{"compound": "CdZnSe2", "space_group": "P3m1", "method": "PET-OMAD-S (machine-learned potential)", "elastic tensor component C44 [GPa]": 17.44, "VRH Poisson's ratio": 0.341, "longitudinal sound speed in the polycrystalline material [km/s]": 3.840, "shear sound speed (polycrystalline) [km/s]": 1.887, "Debye temperature (elastic) [K]": 215.2}
{"compound": "trigonal In₄PAsSb₂", "space_group": "P3m1, trigonal", "method": "DFT-PBEsol", "softest optical mode frequency at q = 0 (negative if unstable) [cm-1]": 26.92}
{"compound": "hexagonal GaBNAs", "space_group": "P6̄m2, hexagonal", "system": "at 0.5 gigapascals", "method": "PBE+D4", "volume per atom [Å^3/atom]": 16.2}
{"compound": "monoclinic MgCd₂CoO₄", "space_group": "Cm, monoclinic", "method": "DFT-PBEsol", "shortest bond length from Cd to its first coordination sphere [angstrom]": 2.148, "maximum first-shell Cd–neighbour separation r_max [angstrom]": 2.247}
{"compound": "Cd2InVO6", "space_group": "C2/m", "method": "mBJ", "calculated lowest direct bandgap [eV]": 2.299}
{"compound": "tetragonal Hf₂TiMoN₄", "space_group": "P4mm, tetragonal", "system": "at 3 gigapascals", "method": "DFT-r2SCAN", "volume change [%]": -1.062}
{"compound": "tetragonal Y₂MnFePb₂", "space_group": "P4̄m2, tetragonal", "method": "RPBE", "volume per atom [Å^3/atom]": 24.6}
{"compound": "rock-salt TiC", "space_group": "Fm-3m", "method": "DFT-PBEsol", "density of states within about 0.2 eV of the Fermi energy [states/eV per atom]": 0.150, "average electron speed at the Fermi level [10⁵ m/s]": 5.668}
{"compound": "kagome LuMn₆Sn₆", "space_group": "P6/mmm, hexagonal", "system": "biaxial ε_∥ = -1%, (0001) plane", "method": "WC", "density of states within about 0.4 eV of the Fermi energy [states/eV per atom]": 0.563, "spin polarization near E_F [%]": -15.90, "maximum spin magnetic moment on a single atom [Bohr magnetons]": 2.312, "measured": "unstrained LuMn6Sn6 (P6/mmm): ordered moment = 2.15 μB (for Mn, roughly, at 2 K, by neutron diffraction)"}
{"compound": "lead monoxide", "system": "isolated sheet", "method": "DFT-PBE", "a [angstrom]": 4.048, "mean distance to the closest neighbouring atom [angstrom]": 2.352, "geometric thickness (center to center of the outermost atoms) [angstrom]": 2.396, "shortest bond length from O to its first coordination sphere [angstrom]": 2.352, "maximum first-shell O–neighbour separation r_max [angstrom]": 2.352}
{"compound": "κ-aluminium oxide", "system": "biaxial ε_∥ = -1.2%, (010) plane", "method": "DFT-r2SCAN", "volume per atom [Å^3/atom]": 8.8, "measured": "unstrained Al2O3 (Pna21): volume = 9.03 Å³/atom (diffraction)"}
{"compound": "tetragonal CdCoO₃", "space_group": "P4/mmm, tetragonal", "system": "at 8 gigapascals", "method": "PBE+U", "total magnetic moment per atom [μB per atom]": 0.47}
{"compound": "rhombohedral LaYAl₂O₆", "space_group": "R32, rhombohedral", "system": "under uniaxial strain of -1% in the [0001] direction", "method": "PET-MAD-S 1.6 (machine-learned potential)", "volume per atom [Å^3/atom]": 10.5}
{"compound": "orthorhombic TiPtAl₂", "space_group": "Pmc2₁, orthorhombic", "method": "DFT-PBEsol", "volume per atom [Å^3/atom]": 15.1}
{"compound": "CuPt-ordered In₂PAs", "space_group": "R3m, rhombohedral", "method": "DFT-PBE", "volume per atom [Å^3/atom]": 27.8}
{"compound": "27R-SiC", "space_group": "R3m", "system": "+1.6% uniaxial strain along [11-20], other dimensions held", "method": "Vashishta (force field)", "strain energy [meV/atom]": 3.228, "uniaxial stress σ (positive in tension) [GPa]": 6.075}
{"compound": "monoclinic NbWSi₄", "space_group": "C2/m, monoclinic", "method": "DFT-PBEsol", "density of states within about 0.2 eV of the Fermi energy [states/eV per atom]": 0.265}
{"compound": "monoclinic Ga₃AlSbAs₃", "space_group": "Pm, monoclinic", "method": "DFT-PBEsol", "volume per atom [Å^3/atom]": 24.1}
{"compound": "rhombohedral BaPbF₂I₂", "space_group": "R3̄m, rhombohedral", "method": "DFT-PBE", "enthalpy of formation [eV per atom]": -1.92}
{"compound": "orthorhombic TaNbCN", "space_group": "Pmm2, orthorhombic", "system": "biaxial ε_∥ = -1.2%, (010) plane", "method": "DFT-PBE", "volume per atom [Å^3/atom]": 11.1}
{"compound": "chromium diiodide", "system": "isolated sheet", "method": "revPBE", "remark": "doubtful", "m_e* [m₀]": 1.10}
{"compound": "Co2NiCu2", "space_group": "R3m", "method": "MACE-MPA-0 (machine-learned potential)", "remark": "without LO-TO splitting", "highest Γ-point phonon frequency [cm-1]": 251}
{"compound": "Ga2O2Se", "space_group": "I4/mmm", "method": "MACE-MPA-0 (machine-learned potential)", "softest optical mode frequency at q = 0 (negative if unstable) [cm-1]": -122.8}
{"compound": "cubic AgCuPdIn", "space_group": "F4̄3m, cubic", "method": "DFT-PBEsol", "density of states within about 0.2 eV of the Fermi energy [states/eV per atom]": 0.328, "average electron speed at the Fermi level [10⁵ m/s]": 11.11, "elastic tensor component C11 [GPa]": 134.7, "elastic tensor component C12 [GPa]": 138.8, "elastic tensor component C44 [GPa]": 66.19}